First-principles data

| Crystal | Symmetry | System | Method | Remark | Result | experiment |
|---|---|---|---|---|---|---|
| Ni₂Co₃Si₁₀ | No. 12 | +1.5% strain applied along the [010] axis | DFT-PBE | - | volume 13.0 Å³/atom | - |
| LuYLa₂O₆ | No. 156 | P3m1 configuration, 20% heteroatomic pairs | SevenNet-0 (machine-learned potential) | - | volume 14.9 Å³/atom | - |
| Pt2In | P63/mmc | at 20 GPa | DFT-r2SCAN | - | density of states N(E) averaged over approximately EF ± 0.2 eV 0.257 states/eV per atom | - |
| GeSnS2Se2 | - | sheet, +1.2% uniaxial strain along a shortest lattice vector | GLLB-SC | - | calculated direct band gap 1.227 eV | - |
| Rh₂Ag₃LiO₆ | No. 12 | +4.5% strain applied along the [001] axis | DFT-r2SCAN | - | density of states N(E) averaged over approximately EF ± 0.4 eV 0.378 states/eV per atom; spin polarisation near the Fermi level -69.89 %; largest on-site spin moment 0.567 μB | - |
| AlYIn₂N₄ | No. 8 | - | DFT-PBE | without LO-TO splitting | maximum zone-center phonon frequency (no LO-TO splitting) 620 cm-1 | - |
| ZrNa₄CO₆ | No. 5 | biaxially strained by -1.5% in the (010) plane | DFT (LDA) | - | conduction-band effective mass 0.58 m0 | - |
| In4P3As | Amm2 | - | DFT-PBE | - | maximum distance from In to its first-shell neighbors 2.650 angstrom | - |
| CoMnB₂ | No. 31 | -1% strain applied along the [100] axis | DFT-PBEsol | - | magnetic moment per atom 0.47 Bohr magnetons per atom | unstrained Co0.5Mn0.5B (alloy, Pnma): saturation moment per atom = 0.4245 μB (VSM) |
| In3PAs2 | Imm2 | - | PET-OMAD-S+D3(BJ) (machine-learned potential) | - | total energy with respect to the C2 configuration with 50% unlike-atom pairs 0.024 meV/atom | - |
| CsI | No. 221 | using the TlI cell parameters | GW (G0W0@PBEsol) | - | calculated VBM–CBM gap 5.53 eV | CsI (B2 (CsCl type), Pm-3m): band gap = 6.4 eV (at zero pressure) |
| Sb₂Se₂Te | - | free-standing 2D crystal | DFT-r2SCAN | - | conduction-band effective mass 0.15 m0 | - |